Calculations on Bi3Se4Br (C2/m) with r2SCAN+rVV10 yield a volume per atom of 28.8 Å³ per atom.
Calculations on Y6InP2S3 (C2/m) with r²SCAN yield a volume per atom of 23.2 Å³ per atom.
Calculations on Ba2SnOF6 (Cc) with r²SCAN yield a volume per atom of 16.0 Å³ per atom.
Calculations on CaRh3O6 (P2_1/m) with r²SCAN yield a volume per atom of 11.1 Å³ per atom.
Calculations on Pd13In3 (Amm2) with r²SCAN yield a volume per atom of 15.8 Å³ per atom.
Calculations on BaSrNi4Si2 (P-6m2) with r²SCAN yield a volume per atom of 19.0 Å³ per atom.
Calculations on BaYbIr2N2 (P-4m2) with r²SCAN yield a volume per atom of 18.2 Å³ per atom.
Experimentally, ErMnO3 (P63cm) has a volume of 12.32 Å³/atom (293 K, diffraction). With r2SCAN+U, we obtain for h-ErMnO3 a volume per atom of 12.1 Å³ per atom.
With r²SCAN, we obtain for Ca2Mg2Ni15 (R-3m) a volume per atom of 12.9 Å³ per atom.
Calculations on V2WRu5 (Pbam) with r²SCAN yield a volume per atom of 14.0 Å³ per atom.
With r²SCAN, we obtain for Rb2Y2PtO6 (C2/m) a volume per atom of 17.2 Å³ per atom.
Calculations on SrNi2Ge2 (I4/mmm) with r²SCAN yield a volume per atom of 17.8 Å³ per atom.
With r²SCAN, we obtain for K4Sc3PaS8 (R-3m) a volume per atom of 24.0 Å³ per atom.
Calculations on Sr2Pd6GaAs (R-3m) with r²SCAN yield a volume per atom of 21.1 Å³ per atom.
With r2SCAN+rVV10, we obtain for C8H20AuClN4O2 (C2/c) a volume per atom of 8.8 Å³ per atom.
With r²SCAN, we obtain for CaZnCl4 (I4_1/a) a volume per atom of 23.4 Å³ per atom.
With r2SCAN+rVV10, we obtain for C27H41NO8S (P1) a volume per atom of 8.6 Å³ per atom.
With r²SCAN, we obtain for ZrAgSn2 (P4/nmm) a volume per atom of 21.6 Å³ per atom.
Calculations on Ra4CaCu2O6(CO3) (Amm2) with r2SCAN+U (remark: Its Cu is formally divalent, but has no moment here. Opposed spins weren't tried, and may lie lower and have a far wider gap, so this state and its values may be false) yield a volume per atom of 16.8 Å³ per atom.
With r²SCAN, we obtain for UNp5S6 (C2/m) a volume per atom of 22.4 Å³ per atom.
With r²SCAN, we obtain for LaMg2Al10 (Fmmm) a volume per atom of 18.7 Å³ per atom.
With r2SCAN+U, we obtain for Ba4NiOs2O12 (R-3m) a volume per atom of 13.6 Å³ per atom.
With r2SCAN+rVV10, we obtain for Fr2UTe4 (I4/mmm) a volume per atom of 47.5 Å³ per atom.
With r²SCAN, we obtain for Tb3Al (Pm-3m) a volume per atom of 26.9 Å³ per atom.